Simulation summary

## Ti$_{4}$C$_{3}$P [R$\bar{3}$m, No. 166]
r²SCAN results
permittivity at 633 nm (ε1): 7.5
permittivity at 633 nm (ε2): 18

## Sr8Au2N [C2/m]
r2SCAN+rVV10 results
theoretical band gap with spin-orbit coupling: 0.00 eV

## Pd$_{5}$Ga$_{6}$ [Immm, No. 71]
r²SCAN results
width of hyperbolic range: 0.00 eV
mean interband ε2 from 800 to 2500 nm: 48

## Fr$_{4}$CuSi$_{2}$O$_{7}$ [P$\bar{1}$, No. 2]
r²SCAN results
mean Bader basin volume (Fr): 39.8 Å³
mean Bader basin volume (Cu): 14.2 Å³
mean Bader basin volume (Si): 2.9 Å³
mean Bader basin volume (O): 17.7 Å³

## CuZnRhO$_{4}$ [Imma, No. 74]
r²SCAN results
bulk over shear modulus: 3.14
longitudinal sound speed: 6.36 km/s
transverse sound speed: 3.01 km/s
mean sound speed: 3.39 km/s
Debye temperature: 459 K
minimum lattice thermal conductivity: 1.4 W/(m K)

## Rb$_{2}$NbCl$_{5}$F [I4mm, No. 107]
r2SCAN+rVV10 results
mean Bader basin volume (Rb): 27.5 Å³
mean Bader basin volume (Nb): 11.6 Å³
mean Bader basin volume (Cl): 30.8 Å³
mean Bader basin volume (F): 18.8 Å³

## Y$_{2}$ScCu$_{3}$ [P4/mmm, No. 123]
r²SCAN results
colour CIELAB (L*): 70
colour CIELAB (a*): 2
colour CIELAB (b*): 9
colour CIELAB (C*): 9

## KAg2 [P63/mmc]
r²SCAN results
colour CIELAB (L*): 82
colour CIELAB (a*): -3
colour CIELAB (b*): -2
colour CIELAB (C*): 4

## Ba2LaTaO6 [Fm-3m]
r²SCAN results
mean electron effective mass: 0.71 m_e

## ZnIn$_{2}$S$_{4}$ [P6$_{3}$mc, No. 186]
r2SCAN+rVV10 shifted to the HSE06 gap results
refractive index at 589 nm (across c): 2.66
refractive index at 589 nm (along c): 3.03
experimental value: ZnIn2S4 (R3m): refractive index 2.5 (single crystal, at 480 nm, interference fringes at 10 micrometre wavelength)

## C12H14I2N2 [P21/c]
r2SCAN+rVV10 results
quadrupole coupling size (I): 49.7 MHz
highest NQR line (I): 14.4 MHz

## Nd$_{2}$Cu$_{2}$O$_{5}$ [Pbam, No. 55]
r2SCAN+U results
net moment without 4f moments: 0.00 μB per formula unit